DFT results

[PBE+D3(BJ)] ordered MoS0.25Se1.75 [P3m1], -1.2% biaxial strain in the (0001) plane: relative change in the (0001) interplanar spacing = 0.494 %
[MACE-MPA-0 (machine-learned potential)] Ag5CuSn2 [Pmm2], +3% biaxial strain in the (001) plane: mean atomic volume = 19.1 Å³/atom
[rev-vdW-DF2] Ge2O5SnZn [P3m1]: E_f = -1.27 eV/atom
[DFT (PBE)] As2Cu3I2Ta [Cmm2]: harmonic mean of the directional hole effective masses = 0.424 m₀
[r2SCAN meta-GGA] ordered Hf0.25Ti0.75Si [Pmmm], at 5 GPa: density of states N(E) averaged over approximately EF ± 0.2 eV = 0.462 states/eV per atom
[PBE+U] Cu9GdLi2 [P4/mbm]: mean atomic volume = 14.3 Å³/atom
[PW91] AuSbO2 [R-3m]: mean atomic volume = 18.0 Å³/atom
[SevenNet-l3i5 (machine-learned potential)] rutile O2Sn [P42/mnm], +0.75% uniaxial strain along [100]: softest optical mode frequency at q = 0 (negative if unstable) = 113.8 cm^-1
[r2SCAN meta-GGA] Ge3O9SnZr2 [Cmmm], at 12 GPa: mean atomic volume = 12.7 Å³/atom
[DFT (PBE)] S2SiTa2 [R-3m], -1% biaxial strain in the (0001) plane: theoretical band-gap energy = 0.00 eV
[optB88-vdW] Cu2S4ZnZr [I-42m] (remark: doubtful: it includes the strain energy of another functional's geometry): E_f = -0.95 eV/atom
[DFT (PBE)] HfNiO3 [R-3]: softest optical mode frequency at q = 0 (negative if unstable) = 117.3 cm^-1
[DFT (PBEsol)] GaInS3 [R3c], +3% biaxial strain in the (0001) plane: softest optical mode frequency at q = 0 (negative if unstable) = 63.46 cm^-1
[PBE+U] Ag2BaO7V2 [I4/mmm]: largest on-site spin moment = 0.000 Bohr magnetons
[DFT (PBE)] B2CaCrO6 [R-3]: magnetic moment per atom = 0.20 Bohr magnetons per atom
[DFT (PBEsol)] HfN3Zr2 [P-3m1], -1% biaxial strain in the (0001) plane: relative change in the (0001) interplanar spacing = 0.852 %
[MACE-MPA-0 (machine-learned potential)] CCr2Ga MAX phase, +3% uniaxial strain along [1-100]: E_strained − E_unstrained = 7.472 meV/atom, uniaxial stress (tension positive) = 6.922 GPa
[DFT (PBEsol)] PtS7Sn3Zr [I4mm]: density of states N(E) averaged over approximately EF ± 0.4 eV = 0.230 states/eV per atom
[DFT (PBE)] ordered In0.75Al0.25P0.75As0.25 [R3m]: lattice parameter along the a axis = 8.327 Å, lattice parameter c = 10.23 Å, density ρ = 4.374 g cm⁻³, average nearest-neighbor distance = 2.485 Å
[DFT (PBEsol)] CoNbTe2, free-standing 2D crystal: work function = 4.42 eV
[r2SCAN meta-GGA] SV [P-6m2]: density of states N(E) averaged over approximately EF ± 0.2 eV = 0.731 states/eV per atom, mean carrier speed at the Fermi energy = 3.545 10⁵ m/s
[PET-OMAD-S (machine-learned potential)] B3 AlSb: mean atomic volume = 29.1 Å³/atom [observed: volume = 28.86 Å³/atom (diffraction)]
[SevenNet-0 (machine-learned potential)] Cu4In7Sb [R3m]: softest optical mode frequency at q = 0 (negative if unstable) = 20.17 cm^-1
[PET-OMAD-S (machine-learned potential)] tetragonal BaO3Ti, +1% biaxial strain in the (001) plane: mean atomic volume = 12.8 Å³/atom [observed: unstrained BaO3Ti (P4mm): volume = 12.85 Å³/atom (diffraction)]